First-principles data

formula; symmetry; method; result; experiment
FeS; P42/mnm; r2SCAN+rVV10; average volume per atom 19 Å³ per atom; FeS (P-62c): volume = 15.11 Å³/atom (diffraction)
WNi3P2; P21/m, No. 11; r2SCAN; εd of occupied Ni states -2.70 eV; -
IrAu4Zn5; Amm2, No. 38; r2SCAN; "density 14.27 g/cm^3; energy relative to competing phases 4 meV/atom; E_coh 3.04 eV per atom; DOS at EF 0.27 per eV per atom"; -
ThPtIn2; Cmcm, No. 63; r2SCAN; "density 11.84 g/cm^3; E_coh 4.87 eV per atom; DOS at EF 0.27 per eV per atom"; -
Eu2CrTaO6; P21/c, No. 14; PBE; "density 8.52 g/cm^3; energy relative to competing phases -27 meV/atom; E_coh 6.27 eV per atom; DOS at EF 0.25 per eV per atom"; -
Ge5As4; C2/m; r2SCAN; bulk elastic modulus 24 GPa; -
cubic scandium trihydride; -; r2SCAN; average volume per atom 7 Å³ per atom; -
wurtz-stannite Li2CdSnS4; -; r2SCAN+rVV10; "modulus of rigidity 16 GPa; Young's modulus 42 GPa"; -